Calculated properties

MoCl3 (C2/m) | PBE | formation energy per atom -0.94 eV atom⁻¹ [expt.: MoCl3 (phase not stated): formation enthalpy -92.5 kcal/mol (298 K)]
GaAl4As5 (P2_1) | HSE06 | calculated energy band gap 2.16 eV
CsSnVSe4 (P21) | r²SCAN+rVV10 | density ρ 4.60 g/cm3 | formation energy ΔEcp relative to the most competing phases 64 meV atom⁻¹ | cohesive energy 3.73 eV atom⁻¹
RbK2Ag2Au5 (Cmmm) | r2SCAN | average volume per atom 27.3 Å3/atom
K3SrTlSn3 (Cc) | r2SCAN | average volume per atom 37.6 Å3/atom
LiBH4 (P6_3mc) | r2SCAN | average volume per atom 7.9 Å3/atom
Li3Ni3MnO8 (C2/m) | r²SCAN+U | total magnetic moment per atom 0.27 μB/atom
NaCaP (Pnma) | r2SCAN | total magnetic moment per atom 0.00 μB/atom
SrAcMnFeO6 (F-43m) | r²SCAN+U | maximum magnetic moment on an individual atom 3.90 μ_B | Js 0.79 T | energy of the lowest non-ferromagnetic order relative to the ferromagnetic state 9.6 meV per magnetic atom
Ce3Ta2N6 (I4/mmm) | r2SCAN (remark: the magnetic order is undecided) | total magnetic moment per atom 0.28 μB/atom
HoMgPd (P-62m) | r2SCAN (remark: 4f moments left out) | total magnetic moment per atom 0.00 μB/atom
Sr2BiH (P4/mmm) | HSE06 | calculated energy band gap 0.31 eV
antifluorite Mg2Pb | r2SCAN | density ρ 5.34 g/cm3 | formation energy ΔEcp relative to the most competing phases -50 meV atom⁻¹ | cohesive energy 2.25 eV atom⁻¹ [expt.: density 5.1 g/cm³ (antifluorite)]
ZrCl2 (P3m1) | r²SCAN+rVV10 | formation energy per atom -1.92 eV atom⁻¹ [expt.: ZrCl2 (phase not stated): formation enthalpy -1.734 eV/atom (298.15 K)]
Hf3Ta5Rh10Al2 (P4/mmm) | PBE | total magnetic moment per atom 0.00 μB/atom
NaCuFe2Se4 (Cm) | r2SCAN | calculated direct band gap 0.91 eV
hexagonal Li3Sb (P6_3/mmc) | PBE | calculated direct band gap 1.82 eV [expt.: Li3Sb (Fm-3m): smallest direct gap 3.1 eV (film, optical)]
LaPtAlO (P4/nmm) | PBE | density ρ 8.04 g/cm3 | formation energy ΔEcp relative to the most competing phases 80 meV atom⁻¹ | cohesive energy 6.06 eV atom⁻¹ | D(EF) 0.31 per eV per atom
Sr8(O2)9 (P-1) | r2SCAN | calculated energy band gap 0.50 eV
Mg3ZnS4 (Pmn21) | r²SCANh | formation energy per atom -1.51 eV atom⁻¹
La2O2(SO4) (I-42m) | PBE | formation energy per atom -2.64 eV atom⁻¹
SnO2 (Imm2) | HSE06 | average volume per atom 12.4 Å3/atom [expt.: SnO2 (P42/mnm): volume 11.91 Å³/atom (diffraction)]
orthorhombic YPdAl | r2SCAN | shear modulus G 32 GPa | modulus of elasticity in tension 87 GPa
Li3LuY2As4 (R-3m) | r2SCAN | total magnetic moment per atom 0.00 μB/atom
Sr2Pb2MgO7 (P-42_1m), NSP calculation | r2SCAN | average volume per atom 17.4 Å3/atom
RbBaPS4 (Pnma) | DD-RSH-CAM with spin-orbit coupling | calculated bandgap difference (lowest direct − fundamental, DD-RSH-CAM) 0.03 eV
YNi2 (P6/mmm) | r2SCAN | total magnetic moment per atom 0.00 μB/atom
TmRu3B2 (P6/mmm), compare: mixture | PBEsol against the same mixture | energy above the competing phase assemblage at the GGA-PBEsol level 32 meV atom⁻¹
HfTaCo2 (Fm-3m) | r2SCAN | total magnetic moment per atom 0.73 μB/atom
ZrTi6Ta (P-6m2) | r2SCAN | average volume per atom 18.1 Å3/atom
Sb2C6AsF9 (P1) | r²SCAN+rVV10 | formation energy per atom -1.60 eV atom⁻¹
YNiAl2 (Cmcm) | PBE | formation energy per atom -0.66 eV atom⁻¹